Simulation summary

[PBEsol] zincblende GaAs: mean atomic volume = 23 A^3/atom [observed: volume = 22.59 Å³/atom (diffraction)]
[PET-OMat-S (machine-learned potential)] Mn2CoGe (space group F-43m, #216) (remark: without LO-TO splitting): top zone-centre optical mode = 257 cm-1
[r2SCAN] Be2ZnHgS4 (space group P-42m, #111), (001)-plane biaxial strain: +1%: energy difference ΔE with respect to the unstrained lattice = 1.186 meV per atom, average in-plane stress (tensile positive) = 1.030 GPa
[r2SCAN] Ba2SrRuO6 (space group I4/m), -0.5% biaxial strain in the (001) plane (remark: not the ground state): D(E) averaged from about 0.2 eV below to about 0.2 eV above EF = 0.447 states/eV per atom, spin polarization P close to the Fermi level = 99.99 %, highest spin magnetic moment among all atomic sites = 1.195 Bohr magnetons, energy difference ΔE with respect to the unstrained lattice = 0.317 meV per atom, average in-plane stress (tensile positive) = -0.952 GPa
[r2SCAN0] stannite Cu2HgSnTe4, (001)-plane biaxial strain: +1.5%: calculated electronic band gap = 1.2 eV
[WC] RbTl2NbSe4 (space group I-42m, #121): conduction-band effective mass = 0.98 m0
[HSE06] CsKAu2F8 (space group Imm2, #44), cell parameters taken from CsRbAu2F8: calculated minimum direct band gap = 4.967 eV
[PBEsol] VCrNbC3 (space group C2, #5): mean atomic volume = 9 A^3/atom